[r2SCAN+rVV10] Cd₃Al₂Ge₃O₁₂ garnet, (100) slab (remark: may be polar): surface energy = 1.74 J/m²
[DFT (r2SCAN)] FeNi₄ (No. 87): shear modulus = 94 GPa, Young's modulus = 245 GPa
[DFT (r2SCAN)] AgAuAl₂O₄ (No. 187): volume = 11.1 Å³ per atom
[DFT (r2SCAN)] Sr₄Bi₆O₁₉ (No. 197): formation energy = -1.58 eV per atom
[r2SCAN+rVV10] Ag₁₆Sn₇IrTe₈S₁₆ (No. 42): magnetic moment = 0.00 μB per atom
[DFT (r2SCAN)] ordered Mg₀.₂₅Cd₀.₇₅S (No. 115): formation energy = -1.02 eV per atom
[DFT (r2SCAN)] CaFe₂Si₂ (No. 139): elongation of the equilibrium shape = 1, flatness of the equilibrium shape = 1.212, mean surface energy of the equilibrium shape = 1.42 J/m², formation energy of a 5 nm particle = -0.173 eV per atom, sphericity of the equilibrium shape = 0.94
[DFT (r2SCAN)] rock-salt TaC (Fm-3m), no spin: volume = 11.1 Å³ per atom; vs lab value: TaC (Fm-3m): volume 11.04 Å³/atom (diffraction)
[HSE06 with spin-orbit coupling] Bi₂GeO₅ (No. 36): excess of the least direct gap over the band gap with spin-orbit coupling in HSE06 = 0.23 eV
[r2SCAN+rVV10] Ag₂InTe₃ (No. 9): volume = 32.4 Å³ per atom
[DFT (r2SCAN)] Nb₄Re (No. 166), (02-21) slab: surface energy = 2.90 J/m²
[hybrid DFT (HSE06)] Sb7(AsF6)F34 (P-1): calculated band gap = 6.02 eV